Calculated properties

NaCl-type strontium monoselenide, under 2 GPa
functional: DFT-PBEsol
bulk modulus B$_0$: 54 GPa
measured: SrSe (Fm-3m): bulk modulus 45 GPa (powder, high-pressure X-ray diffraction)

Sr3CaF8 (space group Pm-3m)
functional: DFT-PBEsol
speed of sound (shear waves, polycrystal): 2.941 km/s
Debye temperature from elastic wave velocities: 393.8 K

c-boron monophosphide, under 4 GPa
functional: PBE+D4
atomic volume: 11.1 Å^3/atom
measured: BP (F-43m) at ambient pressure: volume 11.68 Å³/atom (diffraction)

lithium fluoride (LiF)
functional: DFT (LDA)
bulk modulus B$_0$: 87 GPa
measured: bulk modulus 67.1 GPa (rocksalt, 293 K)

Ga1 In1 N2 (space group No. 156), -2% (0001) biaxial strain
functional: DFT-PBEsol
speed of sound (shear waves, polycrystal): 3.252 km/s
Debye temperature from elastic wave velocities: 461.3 K

antifluorite dipotassium telluride, -2% (001) biaxial strain
functional: DFT-PBE
atomic volume: 45.4 Å^3/atom
measured: unstrained K2Te (Fm-3m): volume 45.15 Å³/atom (diffraction)

yttrium nickel borocarbide (YNi$_2$B$_2$C) (space group No. 139)
functional: DFT (LDA)
density of states N(E) averaged over approximately E$_F$ ± 0.2 eV: 0.451 states/eV per atom

B2NAs (space group P-4m2), at 3 GPa
functional: DFT-PBEsol
lowest zone-centre optic mode frequency (negative when imaginary): 304.4 cm-1

trigonal dititanium carbide (space group No. 166)
functional: DFT-r2SCAN
density of states N(E) averaged over approximately E$_F$ ± 0.2 eV: 0.628 states/eV per atom
⟨v$_F$⟩: 3.013 10⁵ m/s
Drude plasma energy ħω_p averaged over directions: 3.762 eV
intraband plasma energy for polarisation parallel to the basal plane: 4.104 eV
unscreened plasma frequency along c: 2.964 eV
direction-averaged ρλ: 12.06 10⁻¹⁶ Ω m²

CuIr (space group P4/mmm)
functional: PET-OMAD-S (machine-learned potential)
G$_{Hill}$: 82.09 GPa
E$_{VRH}$: 220.5 GPa
elastic stiffness constant C$_{11}$: 358.2 GPa
elastic stiffness constant C$_{12}$: 228.3 GPa
elastic stiffness constant C$_{13}$: 177.7 GPa
elastic stiffness constant C$_{33}$: 271.1 GPa

alpha-elemental chromium
functional: DFT-PBEsol
remark: doubtful
bulk modulus B$_0$: 284 GPa
measured: bulk modulus 160 GPa (bcc)

C1 Nb1 Ti1 (space group No. 160)
functional: PET-MAD-S 1.6 (machine-learned potential)
elastic stiffness constant C$_{44}$: 9.85 GPa
Hill-averaged Poisson ratio: 0.405

delta-tungsten monocarbide
functional: DFT-r2SCAN
ab-plane electron-phonon resistivity at 300 K: 12.91 μΩ-cm
phonon contribution to the c-axis resistivity at 300 K: 12.66 μΩ-cm
e-ph coupling constant: 0.159
electron mean free path (EMFP) at 300 K: 25.11 nm
measured: resistivity 19 μΩ cm

VFe2In (space group Fm-3m), on the lattice of VFe2Al
functional: DFT-PBEsol
mean nearest-neighbour (NN) spacing: 2.442 Å
mean bond length between the In site and its 8 nearest neighbours: 2.442 Å

Zn2STe (space group R3m), -0.5% uniaxial strain along [0001]
functional: PBE+U
theoretical direct band gap: 0.485 eV

indium monophosphide (InP), -2.4% [110] uniaxial strain
functional: Vashishta (force field)
atomic volume: 25.0 Å^3/atom
measured: unstrained InP (F-43m): volume 25.27 Å³/atom (diffraction)